Computed values

When vanadium platinum sulfide (VPt2S6) (space group R-3) (spins ferromagnetic) is calculated with HSE06 (remark: doubtful: it includes the strain energy of another functional's geometry), the formation energy is -0.6 eV per atom.
We ran HSE06 on barium strontium iridium oxide (Ba3SrIr2O9) (space group P-3m1) and found that its magnetic moment per atom is 0.3 μ_B/atom.
When C29H23OP (space group Cc) (at 1 GPa) is calculated with rVV10, the computed direct gap E_g,dir is 3.392 eV.
When the V-Pd compound VPd3 (space group Pm-3m) is calculated with PBEsol (remark: without LO-TO splitting), the ω_max(Γ) is 222 cm^-1.
When strontium tungsten oxide (Sr2W3O8) (space group C2/m) (-1.2% biaxial strain in the (010) plane) is calculated with r2SCAN, the lattice parameter a is 12.18 Å, the length of lattice vector b is 5.915 Å, the c lattice constant is 4.896 Å, the crystal density is 8.299 g cm⁻³, the mean NN distance is 2.080 Å and the shortest W nearest-neighbour distance is 2.013 Å.
When vanadium cobalt germanide (VCoGe) (space group P4/nmm) is calculated with rMS-RPBEl, the computed bandgap energy is 0.0 eV.
We ran TM on RbIrS2 (space group P-3m1) and found that its formation energy is -0.7 eV per atom.
When Sr2Ta2O7 (space group Cmc21) (+1.5% uniaxial strain along [010]) is calculated with r2SCAN, the lattice parameter a is 3.956 Å, the length of lattice vector b is 27.77 Å, the c lattice constant is 5.696 Å, the crystal density is 6.891 g cm⁻³, the mean NN distance is 2.050 Å and the shortest O nearest-neighbour distance is 1.872 Å. In experiments on Sr2Ta2O7 (Cmc21), a = 3.94, b = 27.15, c = 5.692 Å (diffraction, on the paper's own axes).
When the Ru-Ni-Pt-Pd compound RuNi2Pt2Pd (space group P4/mmm) (-1% biaxial strain in the (001) plane) is calculated with WC, the electronic density of states near the Fermi level (within about 0.2 eV) is 1.516 states/eV per atom, the spin polarization near E_F is -35.57 % and the maximum local spin moment is 0.541 μ_B.
When β-InSe (-1% biaxial strain in the (0001) plane) is calculated with SevenNet-l3i5+D3(BJ) (machine-learned potential), the lowest ω_opt(Γ) (< 0 if imaginary) is 16.63 cm^-1.
When 4Hc-TaSe2 (+6.75% shear strain between [11-20] and [0001]) is calculated with r2SCAN+rVV10, the electronic density of states near the Fermi level (within about 0.4 eV) is 0.638 states/eV per atom.
When samarium bismuth oxide (Sm2BiO2) (space group I4/mmm) is calculated with HSE06, the electronic density of states near the Fermi level (within about 0.2 eV) is 0.135 states/eV per atom, the spin polarization near E_F is 21.05 % and the maximum local spin moment is 4.929 μ_B.
We ran B1WC on AgGaSeSO8 (space group Cm) and found that its median optical transition energy is 11.89 eV.
We ran PBEsol on cubic Laves phase PuPt2 and found that its mean atomic volume is 18 Å3/atom. When it is measured, the volume is 18.53 Å³/atom (diffraction).
We ran r2SCAN on HfSiO4 (space group I4_1/amd) and found that its lattice parameter a is 6.556 Å, its c lattice constant is 5.966 Å, its crystal density is 7.009 g cm⁻³, its mean NN distance is 1.704 Å, its shortest Hf nearest-neighbour distance is 2.105 Å and its first-shell Hf bond distance (max.) is 2.259 Å. Measurements on it find a = 6.57, c = 5.96 Å (hafnon) and a density of 6.95 g/cm³ (zircon type (hafnon), synthetic).
We ran PBEsol on tetragonal CsAuBr3 perovskite (space group I4/mmm) (-0.8% biaxial strain in the (001) plane) (remark: doubtful: the gap is so narrow that the bands may be inverted) and found that its reciprocal of the direction-averaged inverse hole effective mass is 0.113 m_e.
We ran HSE06 on V2MoSe4Te2 (space group P-6m2) (remark: doubtful: it includes the strain energy of another functional's geometry) and found that its formation energy is -0.7 eV per atom.
We ran HSE06 on the Ag-Tl compound AgTl5 (space group P4/mmm) (remark: doubtful: it includes the strain energy of another functional's geometry) and found that its formation energy is 0.1 eV per atom.
We ran GFN1-xTB (tight binding) on Ga4AlP5 (space group I-4m2) and found that its mean atomic volume is 22 Å3/atom.
When the Zr-Pd-In compound Zr4Pd5In (space group P4/mmm) (+2% uniaxial strain along [110]) is calculated with r2SCAN, the mean atomic volume is 19 Å3/atom.
We ran mBJ+SOC on thallium mercury fluoride (TlHgF3) (space group Pm-3m) (remark: doubtful) and found that its reciprocal of the direction-averaged inverse hole effective mass is 0.948 m_e.
We ran PBEsol on Hf4FeCu3 (space group Pmmm) (+0.8% biaxial strain in the (001) plane) and found that its first-shell Cu bond distance (max.) is 3.216 Å and its out-of-plane strain ε_⊥ for the (001) orientation is -0.766 %.
When the Sr-In compound Sr2In (space group P-62m) is calculated with PET-OMAD-S (machine-learned potential), the Voigt–Reuss–Hill shear modulus is 11.23 GPa, the E_VRH is 28.69 GPa, the elastic constant C11 is 35.84 GPa, the elastic constant C12 is 15.52 GPa, the elastic constant C13 is 16.04 GPa and the elastic constant C33 is 27.78 GPa.
When Y2Hf2Ir3 (space group R-3m) is calculated with SevenNet-0 (machine-learned potential) (remark: doubtful: it relaxed to a cell whose proportions differ from the given one's by over 8%), the bulk elastic modulus is 79 GPa.
When BaLaTi2N5 (space group P4/mmm) is calculated with LAK, the R(589 nm) is 19.43 %, the 589 nm refractive index is 2.414, the extinction coefficient k at 589 nm is 0.573, the 193 nm refractive index is 2.022 and the extinction coefficient k at 193 nm is 1.298.
When double perovskite Cs2AgAsCl6 is calculated with evGW0@r2SCAN, the computed bandgap energy is 2.4 eV.
When Cs2Ca2PAs (space group P4mm) is calculated with RPA@r2SCAN, the formation energy is -1.0 eV per atom.
We ran OFR2 on BiSeBr (space group P3m1) (remark: doubtful: it includes the strain energy of another functional's geometry) and found that its formation energy is -0.7 eV per atom.
When YSiO (space group R-3m) is calculated with PBEsol, the elastic constant C13 is 58.69 GPa, the elastic constant C33 is 194.1 GPa, the elastic constant C44 is 74.54 GPa, the median optical transition energy is 3.562 eV, the VRH Poisson's ratio is 0.246 and the isotropic aggregate V_P is 6.862 km/s.
When Au (space group Fm-3m) is calculated with PBEsol, the electronic density of states near the Fermi level (within about 0.2 eV) is 0.285 states/eV per atom and the Fermi velocity averaged over the Fermi surface is 13.38 10⁵ m/s.
We ran rVV10 on C10H8Br2Cl2N2Pt (space group P-1) (at 4 GPa) and found that its lowest ω_opt(Γ) (< 0 if imaginary) is 53.32 cm^-1.
We ran HSEsol on the Y-Au-Cu compound Y2AuCu (space group Pmc2_1) and found that its computed bandgap energy is 0.0 eV.